O6RuSnSr2 [#123], at p = 4 GPa by DFT-PBE (remark: not the ground state) -> lattice parameter a 3.983 Å, c 8.123 Å, ρ 6.326 g/cm^3, avg. NN distance rNN 2.154 Å, minimum first-shell distance around O 1.992 Å, longest O–neighbour distance in the first coordination sphere 2.063 Å
CrS3Sb, isolated sheet, ε_biax = +2.4% in plane by HSE03 -> net magnetization 0.60 μ_B/atom
Al2InN3 [#186], shear strain of +1.12% between the [1-100] and [0001] directions by PET-MAD-S 1.6+D3(BJ) (machine-learned potential) -> energy difference ΔE with respect to the unstrained lattice 0.372 meV atom⁻¹, shearing stress 0.870 GPa
LiV2O4 [P21/m] by DFT-PBE -> volume 11.0 Å^3/atom; vs observed: LiV2O4 (Fd-3m): volume 10.00 Å³/atom (295 K, diffraction)
cubic N4Si3, +2.4% (001) biaxial strain by DFT-PBEsol -> electron effective mass 0.38 m_0; vs observed: N4Si3 (amorphous): electron mass 0.5 m_e (film, approximate value)
Cu2GaO4Sc [#164], lattice fixed to that of ScCu2InO4 by r2SCAN0 -> calculated smallest direct gap 3.925 eV
SbAuNiSn [P3m1] by PET-OMat-S (machine-learned potential) -> volume 20.4 Å^3/atom
S4SnV [#10], +1.5% (100) biaxial strain by PBE+D3(BJ) -> electronic density of states near the Fermi level (within about 0.2 eV) 0.476 states/eV per atom, spin polarisation of the electronic states near the Fermi level 59.58 %, maximum local spin moment 0.827 μB, energy difference ΔE with respect to the unstrained lattice 3.865 meV atom⁻¹, average in-plane stress (σxx + σyy)/2 (tensile > 0) 2.196 GPa
CoMgO4V [#62] by PBE+U -> volume 10.2 Å^3/atom
As4Ge3 [#220], -1.6% (001) biaxial strain by DFT-PBEsol -> ρ 5.569 g/cm^3, avg. NN distance rNN 2.477 Å, minimum first-shell distance around Ge 2.476 Å, longest Ge–neighbour distance in the first coordination sphere 2.481 Å, strain perpendicular to the (001) plane 3.124 %
ordered Ga0.5Al0.5Sb [#160] by GW (G0W0@PBE) -> calculated Eg 0.64 eV
Ba2CdGeO5 [Pmm2] by DFT-PBE -> formation energy per atom -1.83 eV/atom